## Sr₂GaGeO₆ (Fm-3m, #225)
r²SCAN+rVV10 results
rigidity modulus: 97 GPa
Young's modulus E: 246 GPa

## BaMoF₈ (P422, #89)
r²SCAN+rVV10 results
formation energy from the elements: -3.17 eV atom⁻¹

## gallium monophosphide (R3m, #160)
HSE06 results
calculated direct band gap: 2.46 eV
calculated band gap including spin-orbit coupling: 2.14 eV
measured: GaP (F-43m): smallest direct gap = 2.74 eV; GaP (phase not stated): band gap = 2.25 eV (300 K, thermal band gap)

## TiTaRe₂(112) (P4/mmm, #123)
r2SCAN results
E_surf: 3.61 J/m²

## CsDySiS₄ (P2₁2₁2₁, #19), temperature: 300
r²SCAN+rVV10 results
largest eigenvalue of κ_lat (r2SCAN, phonon BTE, T = 300 K): 1.53 W/mK
direction-averaged phonon thermal conductivity of the isotopically pure crystal at room temperature from the Boltzmann transport equation with r2SCAN: 1.03 W/mK
τ_4ph⁻¹/τ_tot⁻¹ for heat-carrying modes (r2SCAN-BTE, T = 300 K): 13.0 %
MFP below which phonons contribute 50% of κ_lat at room temperature (r²SCAN, BTE): 13.2 nm
aa component of the lattice thermal conductivity tensor at room temperature (BTE with r2SCAN force constants): 0.52 W/mK
κ_lat,b (300 K, BTE, r2SCAN): 1.53 W/mK

## molybdenum monoboride (Pnma, #62)
r2SCAN results
cell volume per atom: 10.3 Å^3/atom
measured: MoB (I41/amd): volume = 10.23 Å³/atom (diffraction)

## LiRu8N (P3m1)
r2SCAN results
ρ_calc: 10.85 g/cm^3
signed distance to the hull of all other phases (positive above): 91 meV/atom
atomisation energy per atom: 5.68 eV atom⁻¹
N(E_F): 0.73 per eV per atom

## BeWO4 (F-43m)
r2SCAN results
cell volume per atom: 19.9 Å^3/atom

## LiGaGeSi₄As₂ (R3m, #160)
r²SCAN+rVV10 results
magnetization M: 0.00 μ_B/atom

## LiSrAl₃ (I-4m2, #119)
LDA results
formation energy from the elements: -0.21 eV atom⁻¹

## Cs₃AgMgSe₂I₂ (I-4m2, #119)
r2SCAN results
cell volume per atom: 37.1 Å^3/atom

## RbSb₃Se₅ (P2₁/c, #14)
r²SCAN+rVV10 results
calculated band gap: 1.44 eV

## rhombohedral yttrium oxide fluoride
r2SCAN results
rigidity modulus: 69 GPa
Young's modulus E: 180 GPa

## 2H-gallium monoarsenide(10-10)
r²SCAN+rVV10 results
E_surf: 0.74 J/m²
measured: GaAs (zinc-blende, F-43m): surface energy = 0.86 J/m² ((110) face)

## ordered Hg₀.₃₇₅Zn₀.₆₂₅Se (P-4, #81)
r²SCAN+rVV10 results
magnetization M: 0.00 μ_B/atom

## Ca₂Cu₉Au (Cmmm, #65)
r2SCAN results
formation energy from the elements: -0.17 eV atom⁻¹